Computed values

formula & symmetry & system & theory & remark & result & lab value \\
\hline
ordered BiSbSe1.5Te1.5 & C2/m, No. 12 & - & revPBE+D3 & doubtful: it includes the strain energy of another functional's geometry & E_form -0.25 eV/atom & - \\
Ti2N (dititanium nitride) & R-3m, No. 166 & (11-20)-oriented surface, 6.0 Å thick film & DFT (PBE) & - & density of states within about 0.2 eV of the Fermi energy 1.031 states/eV per atom & - \\
W3Mo2Si10 & Fmmm & (010) surface, 7.9 Å film & AM05 & - & workfunction 4.42 eV & - \\
HfZrCN & R3m & neutral C vacancy, 28-atom cell, from the pure elements & PET-OMat-S (machine-learned potential) & - & defect formation energy 1.90 eV & - \\
ordered GeAs0.5P0.5 & Cm, No. 8 & - & DFT-LDA & doubtful: it includes the strain energy of another functional's geometry & E_form -0.01 eV/atom & - \\
ordered Sn0.5Ge0.5 & P63mc, No. 186 & - & DFT (PBE) & doubtful & elastic constant C44 24.10 GPa; Poisson's ratio ν_H in the Hill approximation 0.242; polycrystalline longitudinal sound velocity 3.971 km/s; isotropic aggregate V_S 2.318 km/s; elastic Debye temperature θ_D 246.4 K & - \\
BN (boron nitride) & P-6m2, No. 187 & - & r2SCAN+rVV10 & - & atomic volume 8.8 Å³ per atom & BN (F-43m): volume 5.91 Å³/atom (diffraction) \\
ordered LiTa0.5Nb0.5O3 & R3, No. 146 & - & DFT (PBE) & - & atomic volume 10.8 Å³ per atom & - \\
IrTe2 & Pa-3 & neutral Ir vacancy, 24-atom cell & DFT (PBE) & - & average outward displacement of the defect's nearest neighbors -0.023 Å; maximum atomic displacement in the host lattice 0.089 Å & - \\
VMo3Te2S6 & Pm & - & r2SCAN+D3(BJ) & - & E_form -0.80 eV/atom & - \\
PdNiGe & Pmn21, No. 31 & (100)-oriented surface, 3.9 Å thick film & DFT (PBE) & doubtful: it includes the strain energy of another functional's geometry & E_surf 1.21 J/m² & - \\
ordered CuIn0.5Al1.5 & Fmm2, No. 42 & (110)-oriented surface, 4.4 Å thick film & DFT (PBE) & - & E_surf 0.87 J/m² & - \\
Ta (tantalum metal) & Im-3m, No. 229 & (110)-oriented surface, 7.0 Å thick film & PW91 & - & computed band gap 0.00 eV & bulk Ta (Im-3m): band gap 0 eV (a metal, no gap) \\
ordered Ba0.5Sr0.5TiO3 & P4mm, No. 99 & N dopant on an O site (N_{O}) (site 4 of 4), N doping level: 16.7% & DFT (PBEsol) & - & total spin magnetic moment of the cell 1 Bohr magnetons; largest atomic spin magnetic moment 0.471 Bohr magnetons & - \\
WSeTe & - & neutral W antisite on the Te site (W_{Te}) in a sheet, calculated in a cell of 36 atoms & DFT (PBEsol) & doubtful & workfunction 4.34 eV & - \\
Mg2Cd4S5Se & P3m1, No. 156 & Ag dopant on a Mg site (Ag_{Mg}) (next to 1 S and 3 Se), 1-in-6 replacement & DFT-LDA & doubtful: the moment doesn't fit the electron count, so bands are partly filled on this k-mesh & total spin magnetic moment of the cell 0.555 Bohr magnetons; largest atomic spin magnetic moment 0.111 Bohr magnetons & - \\